{"compound": "LiCu4Zn8", "space_group": "I4/mmm", "method": "r2SCAN+rVV10", "formation energy [eV per atom]": -0.1}
{"compound": "Na2Ti3O7", "space_group": "P2_1/m", "method": "r2SCAN", "formation energy [eV per atom]": -3.0, "observed": "formation enthalpy = -3489.5 kJ/mol, or -3.0138 eV/atom (298 K)"}
{"compound": "ErAgAs2", "space_group": "P4/nmm", "method": "r2SCAN+rVV10", "formation energy [eV per atom]": -0.9}
{"compound": "LiBiS2", "space_group": "I4_1/amd", "method": "r2SCAN+rVV10", "formation energy [eV per atom]": -0.9}
{"compound": "Ge3Se2S", "space_group": "C2/m", "method": "r2SCAN", "formation energy [eV per atom]": -0.1}
{"compound": "ScCrB4", "space_group": "Pbam", "method": "r2SCAN", "formation energy [eV per atom]": -0.7}
{"compound": "Sc3In6Zr6CTe18", "space_group": "Cm", "system": "spin-unpolarized", "method": "r2SCAN+rVV10", "formation energy [eV per atom]": -0.8}
{"compound": "cubic ZnTe", "method": "HSEsol", "formation energy [eV per atom]": -0.6, "observed": "formation enthalpy = -119.2 kJ/mol (experimental value from handbooks)"}